Calculated properties

tetragonal HgZnGe₂Sb₄ in I4̄, No. 82 by r2SCAN+rVV10 → volume 29.5 Å³ per atom
monoclinic K₂TeSe₃ in P2₁/c, No. 14 by r2SCAN+rVV10 → volume 34.5 Å³ per atom
hexagonal ZnZr₄N₃ (zinc zirconium nitride) in P6₃/mmc, No. 194 by DFT-r2SCAN → mass per unit volume 6.94 g cm⁻³, ΔE vs. competing phases 61 meV atom⁻¹, atomisation energy per atom 6.32 eV per atom, DOS(EF) 0.41 per eV per atom
ilmenite-type cadmium titanate by DFT-r2SCAN → ε_elec from r2SCAN 5.18
tetragonal Ir₃Cu intermetallic in P4/mmm, No. 123, slab: large by DFT-r2SCAN → ΔE_ads(H₂O) at the r²SCAN level -0.56 eV
orthorhombic Pu₂BeSi₃ (plutonium beryllium silicide) in Fmmm, No. 69 by DFT-r2SCAN → ΔEf -0.60 eV per atom
MgHfN2 in I41/amd by derived from a search for surface states (r2SCAN) (remark: may differ on a face or cut of like energy) → fraction of the bulk semilocal band gap retained at the surface 83 %
orthorhombic GdV₂O₄ (gadolinium vanadium oxide) in Pnma, No. 62 by DFT-HSE06 → calculated band gap Eg 0.73 eV
NaGeP in P63mc by r2SCAN+rVV10 → ΔEf -0.37 eV per atom
monoclinic Pb₂TmSbO₆ in C2/c, No. 15, (111) surface by DFT-r2SCAN (remark: 4f levels left out) → ionization energy 5.57 eV
tetragonal GdRu₄Sn₄Sb₂ (gadolinium ruthenium tin antimonide) in I4̄2m, No. 121 by DFT-r2SCAN (remark: the magnetic order is undecided) → largest local moment 7.07 μB, saturation magnetization 0.00 T, magnitude of the spin polarization at the Fermi level 0.00 %, energy advantage of parallel spin alignment over the best alternative arrangement -1 meV per magnetic atom
tetragonal Ta₂CrB₂ (tantalum chromium boride) in P4/mbm, No. 127 by r2SCAN+rVV10 → volume 11.2 Å³ per atom
orthorhombic dicalcium silicide in Pnma, No. 62 by DFT-HSE06 → calculated direct band gap 0.71 eV; vs experiment: band gap = 0.9 eV (298 K)
monoclinic Sr₆Zn₂O (strontium zinc oxide) in P2₁/c, No. 14 by r2SCAN+rVV10 → volume 33.7 Å³ per atom
monoclinic BiSc₆S₃ (bismuth scandium sulfide) in P2₁/m, No. 11 by DFT-r2SCAN → lowest E_f (antisite pair) 2.42 eV
ScTi4N5 in C2/m by DFT-r2SCAN → mass per unit volume 5.19 g cm⁻³, ΔE vs. competing phases 6 meV atom⁻¹, atomisation energy per atom 6.66 eV per atom, DOS(EF) 0.35 per eV per atom
orthorhombic MgPtSi (magnesium platinum silicide) in Pnma, No. 62 by DFT-r2SCAN → ΔEf -0.77 eV per atom
Pb16HfTi7O32 in Cm by r2SCANh → net magnetic moment μ 0.00 μB per atom
NiSi2 in Fm-3m, (110) surface, no spin by DFT (LDA) → vacuum work function 4.81 eV; vs experiment: NiSi2 (Fm-3m): work function = 5.03 eV
tetragonal Li₂HgSiSe₄ in I4̄2m, No. 121 by r2SCANh → calculated direct band gap 2.33 eV, bandgap calculated with spin–orbit coupling (SOC) 2.19 eV, mass per unit volume 4.85 g cm⁻³, ΔE vs. competing phases -14 meV atom⁻¹
trigonal AlSiCN in P3m1, No. 156, non-spin-polarized by DFT-r2SCAN → mass per unit volume 3.25 g cm⁻³, atomisation energy per atom 6.10 eV per atom
ferrotapiolite (iron(II) tantalate) by DFT-r2SCAN → volume 11.5 Å³ per atom; vs experiment: volume = 11.58 Å³/atom (diffraction)
PbNi6Mn2Te3O18 in P63/m by r2SCAN+U → mass per unit volume 6.72 g cm⁻³, ΔE vs. competing phases -15 meV atom⁻¹
rhombohedral magnesium hafnate in R3̄, No. 148, (0001) surface by the study of adsorption in HSE06+D4 (starting from r2SCAN's structures) → F* adsorption energy ΔE_ads (hybrid DFT, HSE06+D4) 2.056 eV